First-principles data

crystal  space group  system  functional  remark  result  measured
Ba2InPbP  -  thin film exposing the (010) face, about 10 Å thick (on the ordered crystal's own axes), with Al for the outermost In  PBEsol  -  computed smallest direct gap 0.245 eV  -
BSi2As  I-42d  -  r2SCAN  -  lattice constant a 5.084 Å; lattice constant c 10.04 Å; density 3.631 g/cm³; mean distance to the nearest neighbour 2.117 Å; shortest distance between two atoms 2.026 Å  -
YAsS4  P-1  isolated sheet, 1 layer  rev-vdW-DF2  -  electron affinity 5.3 eV  -
ordered Ga0.4Al0.6As0.8Sb0.2  Imm2  neutral fluorine interstitial, 30-atom cell, from the pure elements  PBEsol  -  formation energy -3.0 eV  -
RbAuTe  P63/mmc  substitutional arsenic impurity at the tellurium site, 1 in 8  PBEsol  -  substitution energy 0.9 eV  -
CuSeO4  C2/c  -  DD-r2SCANH  -  computed widest gap near the Fermi level 5.391 eV; computed gap between filled and empty levels 5.391 eV; largest spin moment on one atom 0.806 μB  CuSeO4 (Pnma): ordered moment 0.9 μB (for Cu, give or take 0.1, at 7.2 K, by neutron diffraction, on a powder)
TaWCr2  Fm-3m  substitutional vanadium impurity at the chromium site, 1 in 16  r2SCAN  -  substitution energy -0.3 eV  -
Ag5Au3Al6  Amm2  -  EAM (force field)  -  highest zone-centre vibration of the computed cell 238.0 cm⁻¹  -
Y2V2O7  C2/m  -  r2SCAN0  -  computed widest gap near the Fermi level 2.462 eV; computed gap between filled and empty levels 1.879 eV; largest spin moment on one atom 0.907 μB  -
NpI3  P63/m  -  HSE06  not the ground state  computed band gap 2.7 eV  -
Fe2PtPdNi4  P4/mmm  neutral Pt vacancy, 32-atom cell  PBEsol  -  density of states within about 0.4 eV of the Fermi level 0.897 states/eV per atom; spin polarisation near the Fermi level -56.53 %; net spin moment of the cell 37.11 μB; largest spin moment on one atom 3.064 μB  -
Fe2PdNi  I4/mmm  -  HSEsol  -  computed band gap 0.0 eV  -
Ru2CoCuAl4  -  thin film exposing the (110) face, about 8 Å thick, with Ag for the outermost Al  r2SCAN  doubtful  work function 4.5 eV  -
V5GaGe2  C2/c  neutral germanium-on-gallium antisite, 32-atom cell, from the pure elements  SevenNet-l3i5 (machine-learned potential)  -  formation energy -0.3 eV  -
ordered Ca2Al1.5Ga0.5O5  Cm  -  HSE06  -  computed band gap 4.8 eV  -
Cu2Bi2O2SSe  P4mm  isolated sheet, 1 layer  MACE-MPA-0+D3(BJ) (machine-learned potential)  -  formation energy -0.6 eV/atom  -
Sc6In2O  Fm-3m  Si substituting for In, 1 in 8  HISS  -  density of states within about 0.4 eV of the Fermi level 0.799 states/eV per atom  -
RhNiCu2  R-3m  (11-20) face, 3.9 Å film  HSE06  -  net magnetic moment 0.4 μB/atom  -
Ca2Ir4ZnP3  P-4m2  neutral calcium interstitial, 30-atom cell, from the pure elements  SG4  doubtful: it includes the strain energy of another functional's geometry  formation energy 3.4 eV  -
In2AlSb3  Cmc21  (100) surface, 8.9 Å film  HISS  -  work function 4.7 eV  -
YTaN2O  Pnma  -  PBEsol  -  formation energy -2.0 eV/atom  -
Cs7KCd4Pb4  P1  far pair  LDA  doubtful: it includes the strain energy of another functional's geometry  interaction energy of the pair (negative for attraction) -0.014 eV  -
Sc2AgAuAl2  P3  -  PET-OMAD-S (machine-learned potential)  -  elastic Debye temperature 304.9 K  -
Ag2HgGeTe4  I-42m  (100) surface, 15.8 Å film  HSE06  -  computed band gap 1.0 eV  -
SrCu2O2  I41/amd  substitutional sulfur impurity at the oxygen site, 1 in 20  SevenNet-l3i5 (machine-learned potential)  -  substitution energy 1.8 eV  -
Ni3PtPd3Al  C2/c  -  r2SCAN  doubtful  net magnetic moment 0.3 μB/atom  -
ordered Hf2Te0.5S0.5  Amm2  -  r2SCAN  -  lattice constant a 12.34 Å; lattice constant b 3.460 Å; lattice constant c 6.001 Å; density 11.33 g/cm³; mean distance to the nearest neighbour 2.786 Å; mean distance from Te to its 6 nearest neighbours 2.914 Å  -
Mg3Sc9O2  P-3m1  Zn substituting for Mg (site 1 of 2), 1 in 6  BEEF-vdW  -  density of states within about 0.4 eV of the Fermi level 0.977 states/eV per atom  -
ordered Cs0.75Rb0.25SrSb  I4mm  -  PBEsol  -  formation energy -0.8 eV/atom  -
YHBrI  P63mc  -  r2SCAN+D3(BJ)  -  computed widest gap near the Fermi level 3.518 eV; computed gap between filled and empty levels 3.518 eV  -
VPt3S8  P-3m1  substitutional iron impurity at the platinum site (site 1 of 2), 1 in 9  HSEsol  -  net spin moment of the cell 3.915 μB; largest spin moment on one atom 1.232 μB  -
wolframite-type MgWO4  P2/c  substitutional copper impurity at the magnesium site, 25% Cu  LDA+U  -  net spin moment of the cell 1 μB; largest spin moment on one atom 0.724 μB  -